Computed values

crystal & space group & system & theory & remark & result & observed \\
\hline
BaPbLaPO6 & F-43m & +1% biaxial strain in the (001) plane & AM05 & - & calculated E_gap 2.8 eV & - \\
Zn2SnSe2Te & P3m1 & at 1.5 GPa & WC & - & volume 22 A^3/atom & - \\
PbCd4Se5 & Imm2 & - & LDA & - & volume 29 A^3/atom & - \\
cubic ZrO2 & Fm-3m & under an applied pressure of 12 GPa & rigid-ion Morse (force field) & - & minimum optical phonon frequency ω_min at the Γ point (imaginary modes negative) 484.3 1/cm & - \\
HfC & Fm-3m & lattice parameters set to TaC values & PBE & - & electronic DOS in a window of about ±0.2 eV centered on the Fermi energy 0.137 states/eV per atom; arithmetic mean of the Voigt and Reuss shear moduli 235.8 GPa; aggregate Young's modulus Y (VRH) 582.4 GPa; elastic constant C11 793.6 GPa; elastic constant C12 152.5 GPa; elastic constant C44 191.7 GPa & unstrained HfC (B1 NaCl, Fm-3m): C12 114 GPa (298 K), C44 180 GPa (298 K); unstrained HfC (Fm-3m): shear modulus 179 GPa (ceramic, 298 K, self-bonded sintered compact), Young's modulus 460 GPa, C11 500 GPa \\
Sn6SiC5 & Cm & - & r2SCAN & - & electronic DOS in a window of about ±0.4 eV centered on the Fermi energy 0.234 states/eV per atom & - \\
Hf4S7Se & P3m1 & -2.25% biaxial strain in the (0001) plane & PBE+D3(BJ) & - & mh* (harmonic average over directions) 0.312 m0; E_strain 11.88 meV per atom; average of the two in-plane principal stresses (tension taken as positive) -3.993 GPa & - \\
W2MoGe2Si4 & Cm & -1.5% uniaxial strain along [010] & PBEsol & - & electronic DOS in a window of about ±0.2 eV centered on the Fermi energy 0.141 states/eV per atom; E_strain 3.597 meV per atom; uniaxial stress (tension positive) -5.522 GPa & - \\
ScGa2AlN4 & P-42m & - & PBEsol & - & CBM effective mass 0.27 m0 & - \\
RuCoAl2 & P4/mmm & - & MACE-MPA-0 (machine-learned potential) & without LO-TO splitting & highest optical phonon frequency at Γ 356 1/cm & - \\
Sr3HfZr2O9 & P4/mmm & - & PBE & - & mass density 5.891 g/cm^3; mean nearest-neighbour distance 2.249 Å; lattice parameter a 4.162 Å; lattice parameter c 12.49 Å; mean bond length between the Sr site and its 12 nearest neighbours 2.944 Å & - \\
zinc-blende Si0.5Ge0.5 & F-43m & under an applied pressure of 1 GPa & revTPSS & - & volume 21 A^3/atom & - \\
PbCoSO & Cmcm & - & MACE-MPA-0 (machine-learned potential) & - & volume 18 A^3/atom & - \\
GeBi2Te4 & I-4m2 & - & MACE-MPA-0 (machine-learned potential) & without LO-TO splitting & highest optical phonon frequency at Γ 106 1/cm & GeBi2Te4 (R-3m): highest zone-centre phonon 152 cm⁻¹ (single crystal, 300 K, Raman scattering) \\
Mn3SnN & Pm-3m & lattice parameters set to Mn3GaN values & PBEsol & - & calculated E_gap 0.0 eV & - \\
TiWO5 & I4mm & under an applied pressure of 3 GPa & CHGNet 0.3.0 (machine-learned potential) & - & volume 17 A^3/atom & - \\
ScBiO2Te & I4mm & - & LDA & - & calculated lowest direct band-gap energy E_dir 1.412 eV & - \\
Na9Ga4 & Cmcm & under an applied pressure of 2 GPa & PBEsol & doubtful & electronic DOS in a window of about ±0.4 eV centered on the Fermi energy 0.396 states/eV per atom & - \\
HfTi5N6 & C2/m & - & PBE & - & electronic DOS in a window of about ±0.4 eV centered on the Fermi energy 0.397 states/eV per atom & - \\
TaNbO5 & Pmm2 & under +1.2% shear between [100] and [010] & MACE-MPA-0 (machine-learned potential) & - & E_strain 0.161 meV per atom; τ 0.288 GPa & - \\
ZrTi3O8 & Cmmm & -1.6% biaxial strain in the (010) plane & vdW-DF & - & calculated lowest direct band-gap energy E_dir 2.069 eV & - \\
Zr3TiN4 & Pmmm & - & PBE & - & lattice parameter a 3.198 Å; cell length b 4.529 Å; lattice parameter c 6.394 Å; mass density 6.770 g/cm^3; mean nearest-neighbour distance 2.236 Å; shortest Zr nearest-neighbour distance 2.238 Å & - \\
CrVO4 & Pmn2_1 & lattice parameters set to CrNbO4 values & AM05 & - & magnetic moment 0.5 μB/atom & - \\
NaLiNb2O6 & R3 & +2% biaxial strain in the (0001) plane, other dimensions held & PBEsol & - & mean nearest-neighbour distance 1.964 Å; shortest Na nearest-neighbour distance 2.378 Å; maximum distance from Na to its first-shell neighbors 2.530 Å & - \\
ordered W0.75Mo0.25O3 & Amm2 & - & PET-MAD-S 1.6 (machine-learned potential) & without LO-TO splitting & highest optical phonon frequency at Γ 1021 1/cm & - \\
PtAu & R-3m & (0001) in-plane biaxial strain of -1.6% & PBEsol & - & electronic DOS in a window of about ±0.2 eV centered on the Fermi energy 0.524 states/eV per atom; average Fermi velocity 6.938 10⁵ m/s; E_strain 8.194 meV per atom; average of the two in-plane principal stresses (tension taken as positive) -5.207 GPa & - \\
Sr3ZrTi2O9 & P-3m1 & - & PBEsol & doubtful & mh* (harmonic average over directions) 1.166 m0 & - \\
HfSi3C4 & P3m1 & - & PET-OMat-S (machine-learned potential) & without LO-TO splitting & highest optical phonon frequency at Γ 881 1/cm & - \\
AuAg2Cu2In7 & P2 & under an applied pressure of 4 GPa & PBEsol & - & electronic DOS in a window of about ±0.4 eV centered on the Fermi energy 0.346 states/eV per atom & - \\
rock-salt HgTe & Fm-3m & - & optB88-vdW & - & bulk elastic modulus 52 GPa & HgTe (F-43m): bulk modulus 47.59 GPa \\
Au7Ag3Sn2Bi3 & P3m1 & under an applied pressure of 3 GPa & optB88-vdW & - & volume 23 A^3/atom & - \\
SrSnBi2 & I4/mmm & uniaxial strain ε = +0.8% along [110] & PET-OMAD-S (machine-learned potential) & - & E_strain 0.278 meV per atom; uniaxial stress (tension positive) 0.371 GPa & - \\